Simulation summary

HSE06+D3(BJ) predicts that C12H14Ru [P2_12_12_1] has a volume of 9 Å³/atom. Measurements on it find a volume of 8.68 Å³/atom (100 K, diffraction).